DFT results

We ran DFT-LDA on trigonal SnZn2S2Se (P3m1, No. 156) and found that its electron effective mass m* is 0.42 m_e.

Measurements on CsLaCdTe3 (Cmcm) find a volume of 39.28 Å³/atom (293 K, diffraction). When CsLaCdTe3 (Cmcm) is calculated with DFT (PBEsol), the V/N is 38.6 Å^3/atom.

When NiAg2In4 (R-3m) is calculated with r2SCAN meta-GGA, the formation enthalpy is -0.01 eV/atom.

When rhombohedral ordered RuGe0.25Si0.75 (R3, No. 146) is calculated with r2SCAN meta-GGA, the formation enthalpy is -0.55 eV/atom.

When rhombohedral MgSe (R3m, No. 160) (+0.8% uniaxial strain along [1-100]) is calculated with PET-MAD-S 1.6+D3(BJ) (machine-learned potential) (remark: without LO-TO splitting), the highest phonon wavenumber at q = 0 (without LO–TO splitting) is 323 cm⁻¹.

When rhombohedral Li4SrP2 (R-3m, No. 166) is calculated with r2SCAN meta-GGA, the crystallographic density Dx is 2.363 g cm⁻³, the nearest-neighbor distance averaged over all atoms is 2.605 Å, the unit cell dimension a is 4.283 Å and the avg. 1NN shell distance (Li site) is 2.664 Å.

When cubic ordered BaTe0.75S0.25 (Pm-3m, No. 221) is calculated with HSE06 hybrid DFT (remark: doubtful: it includes the strain energy of another functional's geometry), the E_mix (ref. BaTe and BaS, both Fm-3m) is 62.35 meV atom⁻¹.

We ran HISS on orthorhombic In2ZnNi6Sc3 (Immm, No. 71) and found that its DOS near EF (about ±0.4 eV) is 0.440 states/eV per atom and its E_mix (ref. ScNi2In and ScNi2Zn, both Fm-3m) is 7.543 meV atom⁻¹.

When Cs2NiF5 (P4/mmm) (-3.6% uniaxial strain along [001]) is calculated with r2SCAN meta-GGA, the frequency of the highest optical mode at Γ in the computed cell is 569.9 cm⁻¹, the largest on-site spin moment is 0.824 Bohr magnetons, the E(ε) − E(0) is 5.973 meV atom⁻¹ and the uniaxial normal stress (compression negative) is -2.639 GPa.

When orthorhombic Pt2Mo (Immm, No. 71) (-1% uniaxial strain along [100]) is calculated with r²SCAN+rVV10, the DOS near EF (about ±0.2 eV) is 0.595 states/eV per atom and the Fermi-surface average of vF is 5.446 10⁵ m/s.

We ran evGW0@r²SCAN on hexagonal Ga5C3N (P63mc, No. 186) and found that its calculated lowest direct band-gap energy E_dir is 1.359 eV.

When TiPd2O6 (P-31m) is calculated with vdW-DF-cx, the electron effective mass m* is 0.63 m_e.

We ran HSE06 hybrid DFT on tetragonal Sn2Ni2PbO7 (I4/mmm, No. 139) (on the lattice of BaNi2Sn2O7) and found that its nearest-neighbor distance averaged over all atoms is 2.121 Å and its mean Pb-site bond distance (CN = 12) is 2.931 Å.

We ran vdW-DF2 on orthorhombic PtCa2P (Amm2, No. 38) (remark: doubtful: it relaxed to a cell whose proportions differ from the given one's by over 8%) and found that its V/N is 24.2 Å^3/atom.

We ran DFT (PBEsol) on monoclinic NiTiZr2Si4 (Pm, No. 6) and found that its lowest optical phonon frequency at Γ (imaginary shown as negative) is 129.4 cm⁻¹, its electron-phonon coupling constant λ is 0.578 and its electronic mean free path at T = 300 K is 3.288 nm.

When CsCl-type MgAu is calculated with OFR2, the formation enthalpy is -0.57 eV/atom.